DFT results

formula  space group  system  theory  result  measured
Rb2AgFeCl6  Fm-3m  -  HSE06  formation energy -1.45 eV/atom  -
selenious anhydride  Cmce, #64  -  r2SCAN  formation energy -0.68 eV/atom  SeO2 (tetragonal, P42/mbc): formation enthalpy = -225.4 kJ/mol, or -0.7787 eV/atom (298.15 K)
Ni-Ir-Zn-Ga compound NiIrZnGa  R3m, #160  -  r2SCAN  volume 12.8 Å³/atom  -
NaBiCu2O4 (sodium bismuth copper oxide)  P4/mmm, #123  -  r2SCAN+rVV10  density 7.38 g/cm³; energy above competing phases 78 meV/atom; cohesive energy 4.00 eV/atom  -
LaScTa2N5  Cmcm  -  PBE  formation energy -1.39 eV/atom  -
Cs3GdI6 (cesium gadolinium iodide)  R-3m, #166  -  PBE  formation energy -1.53 eV/atom  -
Rb2Ac2SeS3  R3m, #160  -  r2SCAN+rVV10  density 4.99 g/cm³; energy above competing phases 3 meV/atom; cohesive energy 4.82 eV/atom  -
rhodium(III) oxide hydroxide  Pmn2_1, #31  -  PBE  volume 8.4 Å³/atom  -
Fe3O4Br  Cc  -  PBE  volume 21.5 Å³/atom  -
La2IrSi2  P4/mbm  -  PBE  formation energy -0.78 eV/atom  -
La2CdS2I4  R-3m  -  HSE06  calculated band gap 2.93 eV  -
Li-Hf-Pt-In compound LiHfPtIn  F-43m, #216  -  r2SCAN  density 12.14 g/cm³; energy above competing phases -30 meV/atom; cohesive energy 4.83 eV/atom  -
CsAgMgSe2  I-4m2  -  HSEsol  formation energy -1.11 eV/atom  -
caesium hexafluorotantalate  R-3, #148  -  G0W0 from r2SCAN  least direct gap by G0W0 from r2SCAN 11.28 eV; excess of the least direct gap over the band gap by G0W0 from r2SCAN 0.02 eV  -
potassium monoferrite  I-42d, #122  -  PBE  largest atomic moment 3.20 μB; magnetisation 0.00 T; lead of parallel spins over the best other order -639.7 meV per magnetic atom  KFeO2 (Pbca): ordered moment = 3.91 μB (for Fe, neutron powder diffraction)
Ti4Mn4H (titanium manganese hydride)  P4/mmm, #123  double counting: fixed, kelvin: 600  PBEsol+DMFT at 600 K with a fixed double counting, paramagnetic  paramagnet's gap by DMFT 0.0 eV; mass enhancement by DMFT 1.6; electronic heat capacity coefficient γ by DMFT, per formula unit 33.4 mJ/(mol K²); paramagnet's largest lasting local moment along one axis by DMFT 0.7 μB; largest instantaneous local moment along one axis by DMFT 2.15 μB  -
La3CO2I3  P-1, #2  -  r2SCAN  volume 29.0 Å³/atom  -
CaZr2F10 (calcium zirconium fluoride)  C2/m, #12  -  PBE0  formation energy -3.99 eV/atom  -
NaLiCl2  Fd-3m  -  PBE  calculated band gap 5.45 eV  -
GaCrO3 (gallium chromium oxide)  R-3, #148  -  r2SCAN+U  volume 9.7 Å³/atom  -
YCo2Si2 (yttrium cobalt silicide)  I4/mmm, #139  -  r2SCAN  volume 14.4 Å³/atom  -
(C2H5N2S2)(SCN)  P1  -  r2SCAN+D4  volume 15.1 Å³/atom  -
Rb3AuGe4 (rubidium gold germanide)  Pmmn, #59  -  HSE06  calculated band gap 1.29 eV  -
Li-Ca-In compound LiCa10In  I4/mmm, #139  -  r2SCAN  formation energy -0.11 eV/atom  -
W3FeB3 (tungsten iron boride)  Cmcm, #63  -  r2SCAN  density 14.69 g/cm³; energy above competing phases 5 meV/atom; cohesive energy 7.11 eV/atom; states at Fermi level 0.37 per eV per atom  -
LaCI  C2/m, #12  -  r2SCAN+rVV10  density 5.44 g/cm³; cohesive energy 5.57 eV/atom; states at Fermi level 0.32 per eV per atom  -
KSrAs (potassium strontium arsenide)  P-62m, #189  -  HSE06  calculated least direct gap 0.97 eV  -
GdPt9  R-3m  -  PBE  largest atomic moment 6.88 μB; magnetisation 0.00 T; size of the spin polarisation at Fermi level 0.0 %; lead of parallel spins over the best other order -2 meV per magnetic atom  -
KAs3O4Cl2  P1  -  r2SCANh  calculated least direct gap 4.75 eV; density 3.07 g/cm³; energy above competing phases 42 meV/atom  -
As4TeSe2  Cm, #8  -  r2SCAN+rVV10  volume 25.1 Å³/atom  -
Ba2Ag2NiO2Se2  I4/mmm, #139  -  r2SCAN  spin polarisation of a current along its best direction 0.0 %; largest altermagnetic splitting 0.00 eV; mean altermagnetic splitting 0.000 eV  -
KMn2O4  P-1  -  a Pourbaix diagram (r2SCAN+U, with tabulated energies of ions and oxides)  largest share of its atoms other than O and H that dissolve or leave as gas at pH 0 from 1.23 to 1.8 V 100 %; volume of the solids with oxygen that it turns into where it is least stable at pH 0 from 1.23 to 1.8 V, over its own 0.0; largest driving force to decompose in water at pH 0 from 1.23 to 1.8 V 0.51 eV per atom  -